Calculated properties

Hg6TeS5 (P31m, trigonal) by DFT-PBEsol (remark: doubtful) => ΔEf -0.16 eV per atom
MnFe3Ni12 (P4/mmm), +1% uniaxial strain along [110] by TM => near-Fermi-level density of states (DOS, window half-width ≈ 0.4 eV) 0.715 states/eV per atom, spin polarization ratio near the Fermi energy -49.00 %, largest single-site spin moment (m_max) 3.355 μ_B
ZrO2 (Pca21), +3% shear strain between [010] and [100] by BLYP => calculated VBM–CBM gap 3.84 eV [experiment: unstrained ZrO2 (phase not stated): band gap = 5.6 eV (nominal reported gap)]
BaSnScNbO6 (R3m, rhombohedral) by SevenNet-0 (machine-learned potential) => isotropic shear modulus μ (Hill approximation) 38.72 GPa, E_VRH 104.2 GPa, νH 0.345, vL (polycrystal) 5.408 km s⁻¹, transverse sound velocity vt of the polycrystalline aggregate 2.628 km s⁻¹, elastic Debye temperature θD 360.4 K
ordered Hf0.5Zr0.5S0.5Te0.5Se (Pm, monoclinic) by rev-vdW-DF2 => ΔEf -1.32 eV per atom
Cd4MgHgBe2Te8 (Imm2) by DFT-r2SCAN => harmonic average of the effective mass of holes over crystal directions 0.261 m0
La2PdHgSb2O2 (P-4m2) by MACE-MPA-0 (machine-learned potential) => B0 74 GPa
FePt3Co12 (P4/mmm, tetragonal) by MACE-MPA-0 (machine-learned potential) (remark: without LO-TO splitting) => highest optical phonon frequency at Γ 213 1/cm
VNbCN (C2/m) by DFT-HSE06 => calculated VBM–CBM gap 0.00 eV
Ca2N2S (C2/c, monoclinic), at 4 GPa by DFT-r2SCAN => maximum first-shell N–neighbour separation r_max 1.239 Å, volumetric strain -5.841 %
V2Co3NiSi6 (R3m, rhombohedral) by MACE-MPA-0 (machine-learned potential) (remark: without LO-TO splitting) => highest optical phonon frequency at Γ 354 1/cm
BaCaRuInO6 (F-43m), on the lattice of BaCaRuAlO6 by DFT-r2SCAN => largest single-site spin moment (m_max) 1.682 μ_B
Ti2FeIr2PdZnGa (I2_12_12_1, orthorhombic), +1.2% uniaxial strain along [100] by DFT-HSE06 => calculated VBM–CBM gap 0.00 eV
MoNi5 (P-62m, hexagonal) by WC => near-Fermi-level density of states (DOS, window half-width ≈ 0.2 eV) 1.151 states/eV per atom
Co3PdNi4 (C2/m, monoclinic), at 10 GPa by DFT-PBEsol => mean atomic volume 10.5 A^3/atom
RuCuZn2 (P4/mmm, tetragonal) by RPA@r2SCAN => total-energy difference E − E(ordered Fm-3m) 18.65 meV atom⁻¹
Mo3S4Se2 (Cm, monoclinic) by PET-MAD-S 1.6+D3(BJ) (machine-learned potential) => softest optical mode frequency at q = 0 (negative if unstable) 110.5 1/cm
C14H14N4O6 (P-1), at 3 GPa by HSE06+D3(BJ) => mean atomic volume 7.9 A^3/atom [experiment: C14H14N4O6 (P-1) at ambient pressure: volume = 9.58 Å³/atom (150 K, diffraction)]
Ru4CoIr7 (C2, monoclinic) by DFT-PBEsol => a 8.858 Å, b-axis lattice constant 8.023 Å, lattice parameter c 4.632 Å, calculated density 18.53 g/cm3, average nearest-neighbor distance 2.644 Å, lattice parameter β (conventional cell) 99.98 degrees
Ag3SF2 (Immm, orthorhombic) by DFT-HSE06 (remark: doubtful: it includes the strain energy of another functional's geometry) => ΔEf -0.73 eV per atom
Sc4STe5 (C2/m) by MACE-MPA-0 (machine-learned potential) => B0 30 GPa
Sc3RhPd2Ga3 (P-62m, hexagonal) by PET-OMAD-S (machine-learned potential) => B0 113 GPa
BiNiO3 (R3m, rhombohedral), on the lattice of BiFeO3 by DFT-PBEsol => near-Fermi-level density of states (DOS, window half-width ≈ 0.2 eV) 0.454 states/eV per atom, spin polarization ratio near the Fermi energy -21.84 %, largest single-site spin moment (m_max) 0.230 μ_B [experiment: unstrained BiNiO3 (P-1): ordered moment = 1.76 μB (for Ni, 5 K, neutron powder diffraction)]
Pt7Ni5 (Pmm2, orthorhombic), +2% biaxial strain in the (010) plane by rev-vdW-DF2 => magnetization M 0.43 Bohr magnetons per atom
Au5Zn4Pb (P4/mmm, tetragonal) by DFT-r2SCAN => near-Fermi-level density of states (DOS, window half-width ≈ 0.2 eV) 0.264 states/eV per atom
PbCdSnTe3 (P3m1), +2.4% biaxial strain in the (0001) plane by DFT-r2SCAN => out-of-plane strain ε⊥ for the (0001) orientation -2.580 %
CaMgPH (R-3m), +1% biaxial strain in the (0001) plane by PET-MAD-S 1.6 (machine-learned potential) => mean atomic volume 18.8 A^3/atom
Ga3AlPAs3 (Pmm2), +3% uniaxial strain along [100], other dimensions held by PBEsol+D3(BJ) => strain energy 8.618 meV atom⁻¹, uniaxial tensile stress (negative in compression) 4.141 GPa
Cd5ZnSe5Te (P3, trigonal) by DFT-r2SCAN => me* 0.10 m0
Rb2HfClBr5 (I4mm, tetragonal) by PET-OMAD-S (machine-learned potential) => mean atomic volume 32.4 A^3/atom
CsLiZnS2 (I-4m2, tetragonal) by SCAN+rVV10 => ΔEf -1.38 eV per atom
NiZrGeAs (P4/nmm, tetragonal), +0.75% shear strain between [110] and [001] by DFT-PBEsol => average nearest-neighbor distance 2.533 Å, distance from germanium to the closest atom in its first coordination shell 2.625 Å, maximum first-shell Ge–neighbour separation r_max 2.875 Å